DFT results

Ni4AgCuSn2 (space group R-3m)
functional: PET-OMat-S (machine-learned potential)
remark: without LO-TO splitting
maximum zone-center phonon frequency (no LO-TO splitting): 216 cm-1

beta-Sn3N4
functional: GGA-PBE
remark: without LO-TO splitting
maximum zone-center phonon frequency (no LO-TO splitting): 729 cm-1

ordered Zn0.5Hg0.5Te (space group R3m, no. 160), +2% biaxial (0001) strain at constant perpendicular cell length
functional: GGA-PBE
remark: without LO-TO splitting
maximum zone-center phonon frequency (no LO-TO splitting): 158 cm-1

ordered Zr0.5Ti0.5O2 (space group P21212, no. 18)
functional: GGA-PBE
remark: without LO-TO splitting
maximum zone-center phonon frequency (no LO-TO splitting): 760 cm-1
experiment: Zr0.5Ti0.5O2 (zirconium titanate, Zr/Ti disordered, Pbcn): highest zone-centre phonon 790 cm⁻¹ (powder, Raman spectroscopy)

gallium arsenide (GaAs)
functional: LDA
remark: without LO-TO splitting
maximum zone-center phonon frequency (no LO-TO splitting): 274 cm-1
experiment: highest zone-centre phonon 269.1 cm⁻¹ (polycrystal, 295 K, micro-Raman)

Ge5C3 (space group P-43m)
functional: PET-MAD-S 1.6 (machine-learned potential)
remark: without LO-TO splitting
maximum zone-center phonon frequency (no LO-TO splitting): 609 cm-1

tetragonal PbTiO3
functional: GGA-PBE
remark: without LO-TO splitting
maximum zone-center phonon frequency (no LO-TO splitting): 749 cm-1
experiment: highest zone-centre phonon 794 cm⁻¹ (tetragonal, single crystal, A1(LO3) mode, Raman)

ordered BiTe0.5Se0.5 (space group P3m1, no. 156)
functional: PBE+D3(BJ)
remark: without LO-TO splitting
maximum zone-center phonon frequency (no LO-TO splitting): 156 cm-1

CaTiO2Te (space group P4/mmm)
functional: GGA-PBE
remark: without LO-TO splitting
maximum zone-center phonon frequency (no LO-TO splitting): 356 cm-1

ordered Al0.75Ga0.25P (space group P-43m, no. 215), under uniaxial strain of +0.75% in the [001] direction
functional: GGA-PBEsol
remark: without LO-TO splitting
maximum zone-center phonon frequency (no LO-TO splitting): 433 cm-1

potassium lanthanum hafnium oxide (KLaHf2O6) (space group Amm2, no. 38)
functional: GGA-PBEsol
remark: without LO-TO splitting
maximum zone-center phonon frequency (no LO-TO splitting): 781 cm-1

TiWRu2 intermetallic (space group P4/mmm, no. 123)
functional: MACE-MPA-0 (machine-learned potential)
remark: without LO-TO splitting
maximum zone-center phonon frequency (no LO-TO splitting): 271 cm-1

ScGaAlInO6 (space group R3, no. 146), under uniaxial strain of +1.5% in the [0001] direction
functional: LDA
remark: without LO-TO splitting
maximum zone-center phonon frequency (no LO-TO splitting): 680 cm-1

K2PtF6 (space group P-3m1)
functional: r²SCAN
remark: without LO-TO splitting
maximum zone-center phonon frequency (no LO-TO splitting): 594 cm-1

δ-WN
functional: GGA-PBE
remark: without LO-TO splitting
maximum zone-center phonon frequency (no LO-TO splitting): 453 cm-1

lithium niobium osmium sulfide (Li2NbOsS6) (space group R-3, no. 148)
functional: MACE-MPA-0 (machine-learned potential)
remark: without LO-TO splitting
maximum zone-center phonon frequency (no LO-TO splitting): 390 cm-1